## LiPd2Cu (space group Fm-3m, #225)
r2SCAN results
theoretical density: 8.97 g/cm³
energy relative to competing phases: 20 meV atom⁻¹
E_coh: 3.70 eV per atom
DOS at the Fermi level: 0.34 per eV per atom

## TlIF (space group C2/m, #12)
rev-vdW-DF2 results
calculated bandgap energy: 2.04 eV

## Li2IBr (space group I-42d)
r2SCAN results
formation energy per atom: -1.56 eV per atom

## Nb7Se2 (space group I4/mmm, #139)
linear response in r2SCAN results
electron-phonon coupling constant λ: 0.76

## ruthenium monocarbide (RuC) (space group F-43m, #216)
PBEsol results
isochoric thermal pressure coefficient γV at room temperature calculated with PBEsol: 1.72 MPa/K
magnitude of the average linear CTE at room temperature from PBEsol: 2.1 10⁻⁶/K

## NiMnN (space group P4/mmm, #123)
PBEsol, at 300 K with vibrations results
PBEsol volume at room temperature including vibrational effects: 9.60 Å^3/atom

## BiSI (space group Pnma)
HSE06+D3 results
volume: 28.6 Å^3/atom
measured: volume = 29.62 Å³/atom (diffraction)

## Ir2BeAl (space group Fm-3m, #225)
time-dependent r2SCAN results
position of the main maximum of −Im(1/ε) in TD-DFT: 25.7 eV

## LiMgPdZn (space group F-43m, #216)
r2SCAN results
lowest principal value of ρe-ph at room temperature from the r2SCAN functional: 6.60 μΩ·cm
resistivity anisotropy ρ_max/ρ_min (r2SCAN): 1
phonon-limited resistivity at 77 K from the Ziman formula (r2SCAN): 1.13 μΩ·cm
temperature coefficient of resistivity (TCR) due to electron-phonon scattering at room temperature, calculated with r2SCAN: 0.37 % per K
r2SCAN Drude scattering time τ at room temperature: 12.2 fs
Drude plasma frequency calculated with r2SCAN: 7.79 eV

## TlTaOI4 (space group C2/m, #12)
HSE06 results
calculated direct gap Eg^dir: 1.59 eV

## Cs3PtH (space group Pm-3m, #221)
r2SCAN+rVV10 results
theoretical density: 5.82 g/cm³
energy relative to competing phases: 142 meV atom⁻¹
E_coh: 2.25 eV per atom

## Ca4Rh3CuH12 (space group Im-3m, #229)
r2SCAN results
net spin moment: 0.00 Bohr magnetons per atom